DFT results

With LDA, we obtain for Ti2NiAl5 (P2) (at 4 GPa) a density of states within about 0.2 eV of the Fermi energy of 0.576 states/eV per atom.
With PBE, we obtain for face-centered cubic Co (remark: doubtful) a mass density of 8.990 g cm⁻³, an average distance from each atom to its closest neighbor of 2.488 Å and a mean distance d_avg of the 12 nearest atoms from the Co site of 2.488 Å. Experimentally, it has a density of 8.8 g/cm³ (fcc, 298 K).
With PBE, we obtain for Lu2VCrO6 (P4/mmm) a volume per atom of 11.0 Å³ per atom.
Calculations on InGaN2 (P6_3mc) with PBE yield a volume per atom of 13.1 Å³ per atom.
Calculations on CdZnSSe (P3m1) (at 2 GPa) with PBEsol yield an a-axis lattice constant of 3.962 Å, a cell length c of 6.669 Å, a mass density of 5.291 g cm⁻³, an average distance from each atom to its closest neighbor of 2.411 Å, a min. Cd–1NN distance of 2.478 Å and a longest Cd bond length in the first coordination shell of 2.553 Å.
Calculations on IrNiSi2 (Pmn2_1) with PBEsol yield a volume per atom of 13.2 Å³ per atom.
With RPBE, we obtain for Sc2InN3 (Immm) (-1.2% biaxial strain in the (001) plane) a ΔE vs. the undeformed cell of 4.363 meV atom⁻¹ and an average in-plane stress (σxx + σyy)/2 (tensile > 0) of -4.811 GPa.
Calculations on Pd2Ni2GeSi3 (Pm) with SevenNet-l3i5 (machine-learned potential) yield a Voigt–Reuss–Hill shear modulus of 34.57 GPa, an isotropic Young's modulus in the Voigt–Reuss–Hill (VRH) scheme of 96.30 GPa, a Poisson's ratio from the Hill-averaged bulk and shear moduli of 0.393, a polycrystalline longitudinal sound velocity of 5.219 km/s, a polycrystalline shear wave velocity of 2.193 km/s and a ΘD (elastic) of 305.9 K.
Calculations on rock salt BaSe (Fm-3m) with HSE06@PBE yield a calculated minimum direct band gap of 3.067 eV. Experimentally, it has a smallest direct gap of 3.66 eV (NaCl type, single crystal, 2 K, direct gap at X point).
Calculations on CeAlSn (I4_1md) (-0.8% biaxial strain in the (001) plane) with PET-OMat-S (machine-learned potential) yield a volume per atom of 25.7 Å³ per atom.
With PBEsol, we obtain for Ga6P5As (P-4m2) (-0.5% uniaxial strain along [100]) a mh* (harmonic average over directions) of 0.190 m_e, a ΔE vs. the undeformed cell of 0.256 meV atom⁻¹ and a tension-positive uniaxial stress of -0.676 GPa.
With PBE+U, we obtain for TlMnZr2F11 (C2/m) a volume per atom of 16.9 Å³ per atom.
Calculations on Cs3Bi2 (C2/c) with r2SCAN yield a density of states within about 0.2 eV of the Fermi energy of 1.179 states/eV per atom.
Calculations on NbMo2ReS8 (P3m1) (+3% biaxial strain in the (0001) plane, other dimensions held) with rev-vdW-DF2 yield a net magnetic moment μ of 0.02 μB per atom.
Calculations on AlCl3 (C2/m) with PBE+D3(BJ) yield an a-axis lattice constant of 5.935 Å, a unit-cell parameter b of 10.27 Å, a cell length c of 6.177 Å, a mass density of 2.475 g cm⁻³, an average distance from each atom to its closest neighbor of 2.329 Å and an interaxial angle β in the conventional cell of 108.2 degrees. When AlCl3 (C2/m) is measured, a = 5.914, b = 10.234, c = 6.148 Å (diffraction structure refinement, on the paper's own axes) and the density is 2.4 g/cm³ (298 K).
With vdW-DF, we obtain for rock salt ZrN (+1.5% biaxial strain in the (110) plane) a volume per atom of 12.8 Å³ per atom. In experiments on unstrained ZrN (Fm-3m), the volume is 11.99 Å³/atom (diffraction).
Calculations on bcc Fe with PBE yield a volume per atom of 11.3 Å³ per atom. Measurements on it find a volume of 11.64 Å³/atom (10 K, diffraction).
With HSE06, we obtain for HfSiO4 (F-43m) a calculated electronic band gap of 6.36 eV. Experimentally, HfSiO4 (amorphous) has a band gap of 6.0 eV.
Calculations on CdSnO3 (C2/m) with PBEsol yield a volume per atom of 13.6 Å³ per atom.
Calculations on YSc4N5 (C2/m) (-4.5% biaxial strain in the (010) plane, other dimensions held) with PET-OMAD-S (machine-learned potential) yield a ΔE vs. the undeformed cell of 78.62 meV atom⁻¹ and an average in-plane stress (σxx + σyy)/2 (tensile > 0) of -26.16 GPa.
With PBE, we obtain for MgZn2Se3 (Pmm2) a volume per atom of 24.7 Å³ per atom.
Calculations on Ta4WC5 (I4/m) (+1.5% uniaxial strain along [001]) with PBE yield an a-axis lattice constant of 7.024 Å, a cell length c of 4.519 Å, a mass density of 14.41 g cm⁻³, an average distance from each atom to its closest neighbor of 2.206 Å, a min. Ta–1NN distance of 2.202 Å and a longest Ta bond length in the first coordination shell of 2.260 Å.
Calculations on Zr3O (R-3c) (+1.5% uniaxial strain along [0001]) with PBE yield an average strain perpendicular to the loading direction of -0.438 %.
With PET-OMat-S (machine-learned potential), we obtain for Pd5In3 (Pbam) (-1% biaxial strain in the (010) plane) a ΔE vs. the undeformed cell of 2.009 meV atom⁻¹ and an average in-plane stress (σxx + σyy)/2 (tensile > 0) of -1.887 GPa.
With LDA, we obtain for cubic SrTiO3 (Pm-3m) a volume per atom of 11.5 Å³ per atom. Measurements on it find a volume of 11.91 Å³/atom (diffraction).
Calculations on ScInGa2O6 (R3) with MACE-MPA-0 (machine-learned potential) yield an elastic stiffness constant C44 of 63.47 GPa, a Poisson's ratio from the Hill-averaged bulk and shear moduli of 0.307, a polycrystalline longitudinal sound velocity of 6.577 km/s, a polycrystalline shear wave velocity of 3.468 km/s and a ΘD (elastic) of 515.8 K.
Calculations on cubic PbTiO3 with mBJ yield a mh* (harmonic average over directions) of 0.543 m_e.
With LAK, we obtain for ZnSn3O4 (P4mm) an electron effective mass m* of 1.20 m_e.
Calculations on TaVO5 (Pnma) with r2SCAN yield an electron effective mass m* of 0.73 m_e.
Calculations on MgAg4Cd2Sn (R-3m) with TPSS yield a calculated electronic band gap of 0.00 eV.
Calculations on ZrHfN2 (P-6m2) with PBE (remark: doubtful) yield an average Fermi velocity of 4.742 10⁵ m/s.
Calculations on ZnSiO3 (Imm2) (+2% biaxial strain in the (010) plane) with PBEsol yield a mh* (harmonic average over directions) of 0.955 m_e and an average in-plane stress (σxx + σyy)/2 (tensile > 0) of 9.705 GPa.